Formula  Space group  System  Theory  Remark  Result  measured
AsGaIn4Sb4  Imm2, #44  pressurized to 6 GPa  PBEsol  -  atomic volume 29.0 A^3/atom  -
AlBNP  Pmm2, #25  ε_[001] = +2.4%, uniaxial  HISS  -  theoretical energy gap 0.00 eV  -
Co4NiTi  F-43m, #216  -  r2SCAN+rVV10  doubtful  atomic volume 11.7 A^3/atom  -
Hf2NbSi  P4/mmm, #123  cell parameters taken from Hf2NbGa  r²SCAN  -  mean nearest-neighbour (NN) spacing 2.900 Å; Si-site bond length averaged over the 14 nearest neighbours 3.089 Å  -
InLaSe2  Pmn21, #31  -  HSE06  -  compression modulus 52 GPa  -
Lu2Ni2GeSi  P-6m2  -  HSE06  doubtful: it includes the strain energy of another functional's geometry  heat of formation -0.78 eV atom⁻¹  -
S2Se4Ti3  P3m1, #156  biaxially strained by -1% in the (0001) plane  r2SCAN+D3(BJ)  -  (0001) out-of-plane strain 0.575 %  -
F7LuRbY  Amm2, #38  -  r2SCAN+D3(BJ)  -  heat of formation -4.19 eV atom⁻¹  -
Cd3SSe2  Immm, #71  -  HISS  -  theoretical lowest direct band-gap energy E_dir 0.782 eV  -
Al2Ga4NSb5  P3m1, #156  -  SevenNet-0 (machine-learned potential)  without LO-TO splitting  ω_max(Γ) 585 cm⁻¹  -
CuCdVO4  Cmcm  -  LDA  -  atomic volume 12.0 A^3/atom  volume = 12.72 Å³/atom (diffraction)
S5SeSn2Zr  P3m1, #156  -  HSE06+D3(BJ)  -  atomic volume 22.1 A^3/atom  -
O8W2Zr  P-3m1, #164  -  r2SCAN+D3(BJ)  doubtful: two programs disagree under rVV10  hole conductivity effective mass (directional harmonic mean) 3.396 m_0  -
CGe3Si3Sn  P3m1, #156  -  HSE06  -  compression modulus 93 GPa  -
Al2As5BGa2  R3m, #160  +1.5% (10-10) biaxial strain, out-of-plane dimension fixed  PBEsol  -  lowest optical phonon frequency at Γ (imaginary shown as negative) 44.75 cm⁻¹  -
CdP2  I4122, #98  -  PBEsol  -  heat of formation -0.11 eV atom⁻¹  -